Simulation summary

AuNi₃In₂ in P6̄m2 by MACE-MPA-0 (machine-learned potential) (remark: without LO-TO splitting) => maximum zone-center phonon frequency (no LO-TO splitting) 208 1/cm
cubic indium phosphide in F4̄3m, +0.5% biaxial strain parallel to (001) by Vashishta (force field) (remark: without LO-TO splitting) => maximum zone-center phonon frequency (no LO-TO splitting) 317 1/cm [experiment: unstrained InP (zinc blende (B3), F-43m): highest zone-centre phonon 306.9 cm⁻¹ (confocal micro-Raman)]
MoSSe in P-6m2 by PBE+D3(BJ) (remark: without LO-TO splitting) => maximum zone-center phonon frequency (no LO-TO splitting) 455 1/cm [experiment: MoSSe (Janus 2H-type monolayer, P3m1): highest zone-centre phonon 444 cm⁻¹ (monolayer, 10 K, Raman)]
ZrMoN₂ in P6̄m2, +1% biaxial strain parallel to (0001) by vdW-DF-cx (remark: without LO-TO splitting) => maximum zone-center phonon frequency (no LO-TO splitting) 588 1/cm
YOs₄Sb₁₂ in Im3̄ by PET-OMAD-S (machine-learned potential) (remark: without LO-TO splitting) => maximum zone-center phonon frequency (no LO-TO splitting) 206 1/cm
ordered Sn₀.₅Ge₀.₅O₂ in Cmmm by PBE (remark: without LO-TO splitting) => maximum zone-center phonon frequency (no LO-TO splitting) 732 1/cm
HfZr₂Ti₂N₅ in R3̄m by PET-MAD-S 1.6 (machine-learned potential) (remark: without LO-TO splitting) => maximum zone-center phonon frequency (no LO-TO splitting) 556 1/cm
Sb2Te3, sheet by PBEsol (remark: without LO-TO splitting) => maximum zone-center phonon frequency (no LO-TO splitting) 177 1/cm
ordered GaSe₀.₅S₀.₅ in P6̄m2, biaxially strained by -1.5% in the (0001) plane, cell otherwise fixed by PBE+D3(BJ) (remark: without LO-TO splitting) => maximum zone-center phonon frequency (no LO-TO splitting) 351 1/cm [experiment: unstrained GaSe0.5S0.5 (alloy, layered hexagonal, P63/mmc): highest zone-centre phonon 340 cm⁻¹ (Raman spectroscopy)]
ordered MoSe₀.₅S₁.₅, freestanding sheet, biaxially strained in plane by +0.8% by LDA (remark: without LO-TO splitting) => maximum zone-center phonon frequency (no LO-TO splitting) 458 1/cm
TiW in Pm3̄m, uniaxially strained by -1.2% along [111] by EAM (force field) (remark: without LO-TO splitting) => maximum zone-center phonon frequency (no LO-TO splitting) 266 1/cm
AgAl in R3̄m, uniaxially strained by +0.8% along [0001] by PBE (remark: without LO-TO splitting) => maximum zone-center phonon frequency (no LO-TO splitting) 238 1/cm
Si in Ia-3, -1.5% biaxial strain in the (001) plane by PET-MAD-S 1.6 (machine-learned potential) (remark: without LO-TO splitting) => maximum zone-center phonon frequency (no LO-TO splitting) 474 1/cm [experiment: unstrained Si (Fd-3m): highest zone-centre phonon 520 cm⁻¹ (Raman scattering)]
MgGeNAs in P3m1 by MACE-MPA-0 (machine-learned potential) (remark: without LO-TO splitting) => maximum zone-center phonon frequency (no LO-TO splitting) 639 1/cm
1T-TiTe2 in P-3m1 by LDA (remark: without LO-TO splitting) => maximum zone-center phonon frequency (no LO-TO splitting) 279 1/cm
GaAl2BN4 in Pmm2 by rev-vdW-DF2 (remark: without LO-TO splitting) => maximum zone-center phonon frequency (no LO-TO splitting) 1079 1/cm